Al<sub>4</sub>Mg (space group P-3m1, trigonal); r2SCAN+rVV10; volume: 17.0 Å³ per atom
As<sub>2</sub>Se<sub>3</sub> (space group R-3, rhombohedral); r2SCAN+rVV10; volume: 27.4 Å³ per atom [lab value: As2Se3 (P21/c): volume = 25.93 Å³/atom (diffraction)]
CdF<sub>5</sub>InOZn (space group P2<sub>1</sub>/c, monoclinic); r2SCAN+rVV10; volume: 12.8 Å³ per atom
O<sub>3</sub>PbTe (space group P2<sub>1</sub>/c, monoclinic); DFT (r2SCAN); volume: 18.5 Å³ per atom [lab value: O3PbTe (C2/c): volume = 17.79 Å³/atom (diffraction)]
C<sub>3</sub>Nb<sub>2</sub>S<sub>2</sub>Ta<sub>2</sub> (space group R-3m, rhombohedral); r2SCAN+D4; volume: 13.7 Å³ per atom
Gd<sub>2</sub>O<sub>9</sub>Si<sub>3</sub> (space group P6<sub>3</sub>/mcm, hexagonal); DFT (r2SCAN); volume: 13.7 Å³ per atom
Hf<sub>2</sub>Os<sub>6</sub>Sc<sub>3</sub>W (space group P-3m1, trigonal); DFT (r2SCAN); volume: 16.3 Å³ per atom
Ru<sub>4</sub>Sn<sub>2</sub>TaY (space group R-3m, rhombohedral); DFT (r2SCAN); volume: 16.8 Å³ per atom
P<sub>2</sub>SSi<sub>7</sub>Zn<sub>2</sub> (space group P-4m2, tetragonal); hybrid DFT (HSE06); volume: 19.8 Å³ per atom
As<sub>2</sub>GaIn (space group Pna2<sub>1</sub>, orthorhombic); r2SCAN+rVV10; volume: 25.1 Å³ per atom
K<sub>3</sub>PSr<sub>2</sub> (space group P-3m1, trigonal); DFT (r2SCAN); volume: 56.7 Å³ per atom
CoGaGe (space group F-43m); DFT (r2SCAN); volume: 14.5 Å³ per atom
α-MnSe (space group Fm-3m, cubic); r2SCAN+U; volume: 20.5 Å³ per atom [lab value: volume = 20.66 Å³/atom (diffraction)]
GeO<sub>4</sub>Ra<sub>2</sub> (space group Pnma, orthorhombic); DFT (r2SCAN); volume: 18.1 Å³ per atom
BrCl<sub>2</sub>Rb (space group P6<sub>3</sub>/mmc, hexagonal); HSE06+D3; volume: 29.4 Å³ per atom
FeZr<sub>2</sub> (space group I4/mcm, tetragonal), spin-paired calculation; DFT (r2SCAN); volume: 18.6 Å³ per atom [lab value: FeZr2 (I4/mcm): volume = 19.01 Å³/atom (diffraction)]